First-principles data

At the DFT-HSE06 level, monoclinic Sb4Se7Sn (#11) shows a calculated widest gap near the Fermi level of 0.691 eV and a calculated gap between filled and empty levels of 0.691 eV.
At the DFT-r2SCAN level, a neutral Cd vacancy (next to 4 Te) in Cd3Hg2SeTe4 (R3m) (40-atom cell) shows a calculated widest gap near the Fermi level of 0.303 eV and a calculated gap between filled and empty levels of 0.000 eV.
At the ωB97X level, CdZn3O4 (Pmm2) shows a calculated widest gap near the Fermi level of 6.595 eV and a calculated gap between filled and empty levels of 6.595 eV. Experiment gives CdZn3O4 (alloy, P63mc) a band gap of 2.46 eV (film, near-band-edge luminescence).
According to DFT-HSE06, monoclinic AlIn5P3Sb3 (#8) has a calculated widest gap near the Fermi level of 0.562 eV and a calculated gap between filled and empty levels of 0.562 eV.
According to DFT-r2SCAN, a Ru substitutional on Si (Ru_Si) in pyrite-type N2Si (1 in 16) has a calculated widest gap near the Fermi level of 3.268 eV.
According to DFT-HSE06, monoclinic GaInN2 (#6) has a calculated widest gap near the Fermi level of 1.302 eV and a calculated gap between filled and empty levels of 1.302 eV. In the lab, In0.5Ga0.5N (alloy, wurtzite, P63mc) shows a band gap of 1.75 eV (film, 295 K, optical absorption).
According to DFT-HSE06, In substituting for Mg in MgCdZn4O6 (Pm) (1 in 4) has a calculated widest gap near the Fermi level of 1.813 eV and a calculated gap between filled and empty levels of 0.000 eV.
At the DFT-HSE06 level, orthorhombic AlAs3Ga3P (#25) shows a calculated widest gap near the Fermi level of 1.887 eV and a calculated gap between filled and empty levels of 1.887 eV.